Simulation summary

HfPdRhSn (F4̄3m, cubic), at the lattice parameters of HfRhNiSn | HISS | frequency of the lowest Γ-point optical mode (negative values denote imaginary frequencies) 89.44 1/cm
La₂O₆ScY (P1, triclinic) | M08-HX | calculated min. direct gap 8.032 eV
YAlO3 (Pnma), -0.8% biaxial strain in the (001) plane | DFT-PBEsol | frequency of the lowest Γ-point optical mode (negative values denote imaginary frequencies) 129.2 1/cm | average high-frequency dielectric constant 4.163 | directionally averaged long-wavelength refractive index 2.040; vs measured: unstrained YAlO3 (Pnma): refractive index 1.97 (mean index); unstrained YAlO3 (orthorhombic distorted perovskite (Pbnm), Pnma): electronic permittivity 3.677 (single crystal, along a, 300 K, spectroscopic ellipsometry)
HfLaO₆Ta (P4₂nm, tetragonal) | r2SCAN+D3(BJ)-ATM | hole conductivity effective mass (directional harmonic mean) 4.536 m_0
As₄AuIn₄Sb (Imm2, orthorhombic) | DFT-HSE06 | cell volume per atom 28.8 Å3/atom
Cu2TlGaSe4 (I-42m) | DFT-r2SCAN | cell volume per atom 23.7 Å3/atom
ordered In₀.₅Ga₀.₅P₀.₅As₀.₅ (P3m1, trigonal), (101̄0) plane strained biaxially by +1.6%, remaining dimensions unchanged | GFN1-xTB (tight binding) | frequency of the lowest Γ-point optical mode (negative values denote imaginary frequencies) 29.04 1/cm
beta-cristobalite O₂Si (I4̄2d, tetragonal), shear strain of +4.5% between the [110] and [001] directions | DD-r2SCANH | calculated min. direct gap 10.49 eV; vs measured: unstrained O2Si (P42/mnm): optical gap 8.75 eV (single crystal, 290 K, optical absorption threshold)
Ga2Al3P5 (I-4m2) | DFT-r2SCAN | formation energy from the elements -0.66 eV/atom
C₅Si₂TiV₂ (P3m1, trigonal) | DFT-PBEsol (remark: without LO-TO splitting) | highest-frequency Γ mode without LO–TO splitting 788 1/cm
ordered Cu₂Si₀.₅Ge₀.₅S₂Te (Cm, monoclinic) | MACE-MPA-0 (machine-learned potential) | G_VRH 23.32 GPa | Young's modulus E in the Hill approximation 61.35 GPa | highest Gamma-point phonon wavenumber of the calculated cell 422.2 1/cm | excess enthalpy over a mechanical mixture of Imm2 Cu₂GeS₂Te and Imm2 Cu₂SiS₂Te 1.985 meV atom⁻¹ | isotropic Poisson ratio (VRH) 0.315 | speed of sound (longitudinal, polycrystalline) 4.227 km s⁻¹
NbMo2SiC4 (P3m1) | DFT-r2SCAN | density of states N(E) averaged over approximately EF ± 0.2 eV 0.121 states/eV per atom
double perovskite La₂NaO₆Ta, (010) in-plane biaxial strain of -2.4% | SG4 | calculated E_gap 3.96 eV
Ca₂Ni₂V (C2/m, monoclinic) | DFT-HSE06 | calculated E_gap 0.00 eV
CGaNW (P3m1, trigonal), at the lattice parameters of AlWCN | AM05 | calculated E_gap 0.00 eV
AsCdGaSe (R3m, rhombohedral), at the lattice parameters of CdGaAsS | MACE-MPA-0 (machine-learned potential) (remark: without LO-TO splitting) | highest-frequency Γ mode without LO–TO splitting 238 1/cm